First-principles data

| crystal | case | method | remark | result | experimental value |
|---|---|---|---|---|---|
| AlMe adsorbed on α-cristobalite SiO2(101) with 4.9 single silanols per nm² | coverage 0.61 per nm², intact | HSE06-D3//r2SCAN+rVV10 | the same calculation in r2SCAN+rVV10 missed its lab check | Ead (negative values indicate attraction to the surface) -0.84 eV | - |
| short-circuited CoSi₂(001)/ZrO₂(001)/CoSi₂(001) capacitor with a ferroelectric Pca2_1 film and Co-terminated electrodes | 8 cation planes thick, fluorite-type CoSi2 strained to fit the film, abrupt single-domain model, polarization counted from cubic fluorite | RPBE on r2SCAN+rVV10 geometries | the same calculation in r2SCAN+rVV10 missed its lab check; includes any change in the interface's bonding | ΔφBn on switching P from pointing toward the electrode to pointing away from it -1.04 eV | - |
| an isolated pair of neutral Ge and Sn atoms | lowest electronic state found, the interaction energy over the bare nuclei's repulsion | scalar-relativistic r2SCAN | not checked against measurements | screening function at an interatomic distance of 2.2 Å -0.000202 | - |
| L21 Cu₂ZrAl | - | PBEsol | - | lattice parameter a 6.172 angstrom | a = 6.216 Å |